DFT results

At the GGA-PBEsol level, Ba4Zr3SnO12 in P4/mmm (-2% biaxial strain in the (001) plane) (remark: without LO-TO splitting) shows a highest phonon wavenumber at q = 0 (without LO–TO splitting) of 690 cm^-1.

At the MACE-MPA-0 (machine-learned potential) level, Li3Hg in Pm-3m (on the lattice of Ag3Hg) shows a speed of sound (longitudinal, polycrystalline) of 2.592 km/s, a speed of sound (shear waves, polycrystal) of 1.461 km/s and a Debye temperature derived from elastic moduli of 181.4 K.

According to PET-OMat-S (machine-learned potential), HfCuAl in F-43m has a formation energy of -0.26 eV per atom.

At the GGA-PBEsol level, ZrTiSiGe in Pm shows a mean atomic volume of 16.5 Å3/atom.

According to GGA-PBEsol, SrH2 in Pnma (on the lattice of BaH2) has a calculated VBM–CBM gap of 2.90 eV.

At the GGA-PBEsol level, ordered Hg0.5Cd0.5Se in P3m1 shows a wavenumber of the lowest-lying optical phonon at the Brillouin zone centre (negative if imaginary) of 24.74 cm^-1.

According to GGA-PBE, Zn4GeSiO8 in I-4 (+1% uniaxial strain along [110]) (remark: doubtful) has a directionally averaged hole effective mass (harmonic mean) of 3.394 m₀.

At the HSE06@PBE level, ZrSi7C8 in P3m1 shows a calculated direct band gap of 1.867 eV.

At the GGA-PBE level, PtPd2NiGe4 in Pm (+0.5% biaxial strain in the (001) plane) shows a calculated VBM–CBM gap of 0.00 eV.

According to MEAM (force field), B2 NiAl (at 3 GPa) has a mean atomic volume of 11.7 Å3/atom. Experiment gives NiAl (Pm-3m) at ambient pressure a volume of 11.96 Å³/atom (diffraction).

According to PET-OMat-S (machine-learned potential), LiNbS3 in R-3 (+0.75% uniaxial strain along [1-100]) has a strain energy per atom of 0.237 meV/atom and an applied uniaxial stress (σ > 0 for tension) of 0.490 GPa.

At the LDA (VWN) level, HfSiO in P4/nmm (remark: doubtful) shows a DOS near EF (about ±0.2 eV) of 0.152 states/eV per atom.

According to revPBE, ordered Hf0.5Ti0.5N in P4/nmm has a DOS near EF (about ±0.2 eV) of 0.403 states/eV per atom.

According to revPBE, In4AlN5 in I4/mmm (remark: without LO-TO splitting) has a highest phonon wavenumber at q = 0 (without LO–TO splitting) of 693 cm^-1.

At the rev-vdW-DF2 level, ordered Sn0.75Ge0.25O in Cm shows a mean atomic volume of 17.2 Å3/atom.

According to MACE-MPA-0 (machine-learned potential), rock-salt CdS in Fm-3m (+4.5% biaxial strain in the (001) plane) (remark: without LO-TO splitting) has a highest phonon wavenumber at q = 0 (without LO–TO splitting) of 200 cm^-1. Measurements on CdS (F-43m) find a highest zone-centre phonon of 246 cm⁻¹ (film, 4.1 nm, 100 K, in situ resonant Raman).